How well do first-principles methods describe full-Heusler ZrNi2Ga?

Debye temperature
- expt.: 300 K (cubic L2_1 Heusler, calorimetric, low-temperature specific heat in field above Hc2)
- calculated, PET-OMAD-S (machine-learned potential): 246 K

Band gap
- expt.: 0 eV (L2_1 Heusler, a metal, no gap)
- calculated, MGGAC: 0.00 eV
- calculated, WC: 0.00 eV
- calculated, HISS+SOC: 0.00 eV
- calculated, PBEsol+DMFT: 0.00 eV
- calculated, PBE: 0.00 eV
- calculated, PBEsol: 0.00 eV
- calculated, AM05: 0.00 eV
- calculated, LDA: 0.00 eV
- calculated, r²SCAN+SOC: 0.00 eV
- calculated, r²SCAN: 0.00 eV
- calculated, rev-vdW-DF2: 0.00 eV
- calculated, BEEF-vdW: 0.00 eV
- calculated, HSE06: 0.00 eV
- calculated, LDA (VWN): 0.00 eV

Lattice constant a
- expt.: 6.098 Å (cubic L2_1 Heusler, powder X-ray diffraction)
- expt.: 6.103 Å (diffraction)
- calculated, PBEsol: 6.033 Å
- calculated, r²SCAN: 6.063 Å

Superconducting temperature
- expt.: 2.9 K (Heusler, polycrystal)
- expt.: 2.85 K (Heusler)
- expt.: 2.8 K (L2_1 Heusler, polycrystal, magnetic onset at 2.5 mT, SQUID magnetometry)
- calculated, isotropic Eliashberg theory in r²SCAN: 9.1 K
- calculated, r²SCAN, by Allen and Dynes formula: 8.8 K
- calculated, r²SCAN, by McMillan's formula: 7.5 K
- calculated, anisotropic Eliashberg theory in r²SCAN: 9.4 K
- calculated, r²SCAN: 9.1 K

Volume
- expt.: 14.21 Å³/atom (diffraction)
- calculated, PET-MAD-S 1.6 (machine-learned potential): 13.93 Å³/atom
- calculated, rev-vdW-DF2: 14.03 Å³/atom
- calculated, HSE06: 13.95 Å³/atom
- calculated, PBE: 14.31 Å³/atom
- calculated, PBEsol: 13.72 Å³/atom
- calculated, r²SCAN+SOC: 13.93 Å³/atom
- calculated, PET-OMat-S (machine-learned potential): 14.22 Å³/atom
- calculated, SCAN: 13.76 Å³/atom
- calculated, r²SCAN: 13.93 Å³/atom
- calculated, r²SCAN+rVV10: 13.79 Å³/atom
- calculated, HISS+SOC: 13.81 Å³/atom
- calculated, MS-PBEl: 13.96 Å³/atom
- calculated, LDA: 13.32 Å³/atom
- calculated, BEEF-vdW: 14.44 Å³/atom

Electron-phonon coupling
- expt.: 0.551 (polycrystal, by McMillan's formula, inverted McMillan formula from Tc and the Debye temperature)
- calculated, r²SCAN: 1.78
- calculated, linear response in r²SCAN: 1.78